DFT results

Formula  Space group  System  Functional  Remark  Result  experiment
europium disilicide  P6/mmm  -  SevenNet-0 (machine-learned potential)  not the ground state; without LO-TO splitting  highest zone-center phonon 284 cm⁻¹  -
Mg6SO3Se2  P1  at 3 GPa  PET-MAD-S 1.6 (machine-learned potential)  -  volume 15.4 Å³ per atom  -
WSTe  R3m  -1% (0001) biaxial strain  DD-RSH-CAM  -  calculated band gap 1.07 eV  -
BaSrPtGe  R3m  -  DFT (PBEsol)  -  density of states within about 0.2 eV of the Fermi level 0.644 states/eV per atom; mean Fermi velocity 2.734 10⁵ m/s; shear modulus (Hill average) 8.74 GPa; Young's modulus (Hill average) 23.09 GPa; elastic constant C11 66.72 GPa; elastic constant C12 28.48 GPa  -
ScTlSnBr6  P312  -0.75% uniaxial strain along [1-100]  DFT (LDA)  -  calculated band gap 2.39 eV  -
Pt2Si  I4/mmm  -  HSEsol  -  lowest optical phonon at the zone centre (negative if imaginary) 145.3 cm⁻¹  -
ScYN₂  P3̄m1  -  DFT (LDA)  doubtful: it includes the strain energy of another functional's geometry  formation energy -2.16 eV per atom  -
MgCd₂ZnO₄  R3m  strained +3.6% in shear between [0001] and [112̄0]  DFT (PBEsol)  -  energy relative to the unstrained cell 0.843 meV/atom; shear stress 0.544 GPa  -
BaSrPd4Sn4  P-1  -  PBEsol+DMFT  -  largest lasting moment of a d shell in the paramagnet 0.017 μB; largest instantaneous moment of a d shell 0.629 μB; mass enhancement of the quasiparticles 1.006  -
B₂PAs  I4̄2d  +0.8% (100) biaxial strain  PBEsol on HSE06 bands+SOC  -  electron mobility at 300 K (mean over directions) 1926 cm²/(V s); electron mobility at 300 K (in the strained plane, on average) 2666 cm²/(V s); electron mobility at 300 K (normal to the strained plane) 446.8 cm²/(V s); hole mobility at 300 K (mean over directions) 2561 cm²/(V s); hole mobility at 300 K (in the strained plane, on average) 2770 cm²/(V s); hole mobility at 300 K (normal to the strained plane) 2143 cm²/(V s)  -
cubic ReO3  Pm-3m  at 6 GPa  SOGGA  -  lowest optical phonon at the zone centre (negative if imaginary) 364.5 cm⁻¹  -
Zr₃TiSe₂Te₆  P2/m  +2% (001) biaxial strain  r2SCAN+D3(BJ)  -  lattice constant a 9.610 Å; lattice constant b 3.960 Å; lattice constant c 9.395 Å; density 5.782 g/cm³; mean distance to the nearest neighbour 2.769 Å; shortest distance from Se to its first shell of neighbours 2.689 Å  -
Heusler FeCo2In  Fm-3m  -  DFT (PBEsol)  -  density of states within about 0.2 eV of the Fermi level 0.348 states/eV per atom; mean Fermi velocity 5.476 10⁵ m/s; spin polarisation near the Fermi level 22.60 %; largest spin moment on one atom 2.839 μB  -
YAgS₂  C2  -  r2SCANh  -  calculated smallest direct gap 3.239 eV  -
Ca₂AlSi  Amm2  -  optB88-vdW  -  volume 25.6 Å³ per atom  -
LiCa2NS  P4/mmm  -  hybrid DFT (HSE06)  -  calculated band gap 2.10 eV  -
SrCaAuSb  F4̄3m  -  DFT (PBEsol)  -  calculated smallest direct gap 0.462 eV  -
Ga₃Al₂AsSb₄  Imm2  uniaxial [010] strain of -0.75%  r2SCAN-L  -  volume 27.8 Å³ per atom  -
Mg2Al2S3Te2  P-3m1  -1.6% biaxial strain in the (0001) plane  HSE06+D3  -  calculated smallest direct gap 3.748 eV; energy relative to the unstrained cell 4.729 meV/atom; mean in-plane stress, positive in tension -1.991 GPa  -
C₂HgN₂S₂  C2/m  pressure: 1 GPa  PET-OMAD-S+D3(BJ) (machine-learned potential)  without LO-TO splitting  highest zone-center phonon 2092 cm⁻¹  C2HgN2S2 (C2/m) at ambient pressure: highest zone-centre phonon = 2112 cm⁻¹ (Raman spectroscopy)
Ba₂MnTeO₆  Fm3̄m  +0.75% (001) biaxial strain  r2SCAN+rVV10  not the ground state  largest spin moment on one atom 4.361 μB  unstrained Ba2MnTeO6 (Fm-3m): ordered moment = 4.34 μB (for Mn, 2.1 K, neutron powder diffraction)
CaCuO₂  P4/mmm  uniaxial [110] strain of +1.5%  DFT (r2SCAN)  -  lowest optical phonon at the zone centre (negative if imaginary) 142.9 cm⁻¹  -
Si₃Ge₂Sn  I4̄m2  -  PET-OMat-S (machine-learned potential)  -  bulk modulus 65 GPa  -
TiSnTe  P4/nmm  -  DFT (PBEsol)  doubtful  resistivity from phonons at 300 K (in the basal plane) 35.23 μΩ cm; resistivity from phonons at 300 K (along c) 260.2 μΩ cm; electron-phonon coupling constant λ 0.141; electrons' mean free path at 300 K 7.481 nm  -
YCu2Ga2  I4/mmm  on the lattice of YZn2Ga2  DFT (r2SCAN)  -  density of states within about 0.2 eV of the Fermi level 0.437 states/eV per atom  -
V2PdAuS4  P-3m1  -  DFT (r2SCAN)  doubtful  resistivity from phonons at 300 K (in the basal plane) 82.98 μΩ cm; resistivity from phonons at 300 K (along c) 245.0 μΩ cm; electron-phonon coupling constant λ 0.343; electrons' mean free path at 300 K 3.652 nm  -
ZrPtRuZn  F4̄3m  -  PET-OMat-S (machine-learned potential)  -  lowest optical phonon at the zone centre (negative if imaginary) 147.8 cm⁻¹  -
WNi4  I4/m  -  DFT (PBEsol)  -  volume 11.3 Å³ per atom  volume = 11.67 Å³/atom (diffraction)
PtNi2Al  I-4m2  -  DFT (PBEsol)  -  lowest optical phonon at the zone centre (negative if imaginary) 139.6 cm⁻¹  -
luzonite-type In₀.₇₅Ga₀.₂₅As  P4̄3m  -  DFT (LDA)  -  calculated band gap 0.00 eV  In0.75Ga0.25As (alloy, F-43m): band gap = 0.57 eV (13 K, photoluminescence)
BaAs₃  C2/m  -  DFT (PBEsol)  -  volume 26.6 Å³ per atom  -
C15 Cr₂Zr  -  -  DFT (PBEsol)  without LO-TO splitting  highest zone-center phonon 348 cm⁻¹  -